Computed values

YSc2InN4 (yttrium scandium indium nitride) [I-4m2], ε_biax = +2.4% in the (110) plane by PBE → lattice constant a 4.708 Å, lattice constant c 9.561 Å, density 5.483 g/cm³, mean distance to the nearest neighbour 2.302 Å, shortest distance from Sc to its first shell of neighbours 2.260 Å, longest distance from Sc to its first shell of neighbours 2.357 Å
Ni-Pt-Cd-Al compound NiPtCd2Al8 [P2/m], ε_biax = -0.75% in the (001) plane by PBEsol → lattice constant a 7.251 Å, lattice constant b 4.150 Å, lattice constant c 7.552 Å, density 5.370 g/cm³, mean distance to the nearest neighbour 2.465 Å, shortest distance from Pt to its first shell of neighbours 2.460 Å
Pb3HfZr2O9 (lead hafnium zirconium oxide) [P3m1], ε_biax = +1.5% in the (0001) plane by PBEsol → lattice constant a 5.939 Å, lattice constant c 7.179 Å, density 8.529 g/cm³, mean distance to the nearest neighbour 2.116 Å, shortest distance from Hf to its first shell of neighbours 2.030 Å, longest distance from Hf to its first shell of neighbours 2.153 Å
CaFe2P2 [I4/mmm] by PBEsol → lattice constant a 3.793 Å, lattice constant c 9.642 Å, density 5.118 g/cm³, mean distance to the nearest neighbour 2.345 Å [experiment: a = 3.855, c = 9.985 Å]
brookite TiO2 [Pbca] by PBE → lattice constant a 5.179 Å, lattice constant b 9.263 Å, lattice constant c 5.505 Å, density 4.017 g/cm³, mean distance to the nearest neighbour 1.888 Å, shortest distance from Ti to its first shell of neighbours 1.867 Å [experiment: a = 5.138 Å (single crystal, 298 K, single-crystal X-ray diffraction, on the paper's own axes), density 4.12 g/cm³ (brookite, X-ray)]
Cu6Hg3As4S12 [R3], uniaxial [0001] strain of -1% by PBEsol → lattice constant a 13.67 Å, lattice constant c 9.156 Å, density 5.606 g/cm³, mean distance to the nearest neighbour 2.296 Å, shortest distance from S to its first shell of neighbours 2.236 Å, longest distance from S to its first shell of neighbours 2.565 Å [experiment: unstrained Cu6Hg3As4S12 (R3): a = 13.73, c = 9.329 Å (diffraction); unstrained Cu6Hg3As4S12 (aktashite, R3): density 5.5 g/cm³ (experimental density)]
La2ScInO6 (lanthanum scandium indium oxide) [P21/c], ε_biax = -2.4% in the (001) plane by PBEsol → lattice constant a 5.532 Å, lattice constant b 5.713 Å, lattice constant c 10.02 Å, density 6.726 g/cm³, mean distance to the nearest neighbour 2.130 Å, shortest distance from In to its first shell of neighbours 2.118 Å
Ti3VO8 (titanium vanadium oxide) [P-4m2] by PBE → lattice constant a 3.781 Å, lattice constant c 9.620 Å, density 3.894 g/cm³, mean distance to the nearest neighbour 1.934 Å, shortest distance from V to its first shell of neighbours 1.923 Å, longest distance from V to its first shell of neighbours 1.950 Å
ordered In0.75Ga0.25Se [P3m1], uniaxial [1-100] strain of -1% by PBE+D3(BJ) → lattice constant a 3.936 Å, lattice constant c 16.63 Å, density 5.399 g/cm³, mean distance to the nearest neighbour 2.610 Å, shortest distance from In to its first shell of neighbours 2.626 Å, longest distance from In to its first shell of neighbours 2.789 Å
CrWN2 (chromium tungsten nitride) [P-6m2], ε_biax = -1.5% in the (0001) plane by PBEsol → lattice constant a 2.750 Å, lattice constant c 5.431 Å, density 12.31 g/cm³, mean distance to the nearest neighbour 2.073 Å, shortest distance from Cr to its first shell of neighbours 2.057 Å, longest distance from Cr to its first shell of neighbours 2.057 Å
Sr2RuSnO6 (strontium ruthenium tin oxide) [I4/m], uniaxial [001] strain of -0.5% by PBEsol → lattice constant a 5.589 Å, lattice constant c 8.066 Å, density 6.472 g/cm³, mean distance to the nearest neighbour 2.103 Å, shortest distance from Sn to its first shell of neighbours 2.049 Å, longest distance from Sn to its first shell of neighbours 2.062 Å
Ho3Cr3GeSi5 [Imm2] by PBE → lattice constant a 8.180 Å, lattice constant b 18.50 Å, lattice constant c 5.322 Å
Pb3SeO6 [Cmcm], 3 GPa by r2SCAN+rVV10 → lattice constant a 10.38 Å, lattice constant b 11.50 Å, lattice constant c 5.798 Å, density 7.640 g/cm³, mean distance to the nearest neighbour 1.952 Å, shortest distance from Se to its first shell of neighbours 1.636 Å
In6Se5S, sheet, -2% uniaxial strain along a shortest lattice vector by r2SCAN → lattice constant a 3.931 Å, lattice constant b 20.94 Å, mean distance to the nearest neighbour 2.612 Å, height between the outermost atoms 5.401 Å, shortest distance from In to its first shell of neighbours 2.538 Å, longest distance from In to its first shell of neighbours 2.797 Å
MoReS2Te2 [P3m1] by PBE+D3(BJ) → lattice constant a 3.284 Å, lattice constant c 12.86 Å, density 8.317 g/cm³, mean distance to the nearest neighbour 2.506 Å, shortest distance from S to its first shell of neighbours 2.364 Å, longest distance from S to its first shell of neighbours 2.408 Å
Mn6O (manganese oxide) [P-31m], uniaxial [0001] strain of +1% by PBEsol → lattice constant a 4.480 Å, lattice constant c 3.962 Å, density 8.332 g/cm³, mean distance to the nearest neighbour 1.920 Å, shortest distance from O to its first shell of neighbours 1.920 Å, longest distance from O to its first shell of neighbours 1.920 Å
Au-In compound AuIn3 [I4/mmm] by PBEsol → lattice constant a 4.457 Å, density 10.00 g/cm³, mean distance to the nearest neighbour 3.151 Å
ordered Ta0.8Nb0.2C [R-3m], uniaxial [0001] strain of -2% by PBE → lattice constant a 3.185 Å, lattice constant c 38.01 Å, density 13.07 g/cm³, mean distance to the nearest neighbour 2.230 Å, shortest distance from Ta to its first shell of neighbours 2.222 Å, longest distance from Ta to its first shell of neighbours 2.236 Å
La3YO6 (lanthanum yttrium oxide) [P3m1], ε_biax = -0.5% in the (0001) plane by PBE → lattice constant a 3.862 Å, lattice constant c 12.31 Å, density 6.284 g/cm³, mean distance to the nearest neighbour 2.381 Å, shortest distance from La to its first shell of neighbours 2.320 Å, longest distance from La to its first shell of neighbours 2.676 Å
r-BN [R3m] by r2SCAN+rVV10 → lattice constant a 2.500 Å, density 2.340 g/cm³, mean distance to the nearest neighbour 1.444 Å [experiment: a = 2.504, c = 10 Å (r-BN, 298 K, X-ray structural analysis), density 2.29 g/cm³ (r-BN)]
InCu7O4 (indium copper oxide) [C2/m] by PBE → lattice constant a 6.415 Å, lattice constant b 6.055 Å, lattice constant c 9.219 Å, density 5.862 g/cm³, mean distance to the nearest neighbour 1.909 Å, β of the conventional cell 99.33 °
TiNiGe [Pnma] by PBE → lattice constant a 6.250 Å, lattice constant b 3.751 Å, lattice constant c 7.158 Å [experiment: a = 6.244, b = 3.747, c = 7.147 Å (powder, experimental cell quoted from ICSD 53862, on the paper's own axes)]
PbSiCSn [Pmm2] by rev-vdW-DF2 → lattice constant a 3.130 Å, lattice constant b 3.412 Å, lattice constant c 8.507 Å, density 6.690 g/cm³, mean distance to the nearest neighbour 2.216 Å
TiYAl2O6 (titanium yttrium aluminum oxide) [P4/mmm], 20 GPa by PBEsol → lattice constant a 3.548 Å, lattice constant c 7.053 Å, density 5.362 g/cm³, mean distance to the nearest neighbour 1.907 Å, mean distance from the Ti site to its 12 nearest neighbours 2.483 Å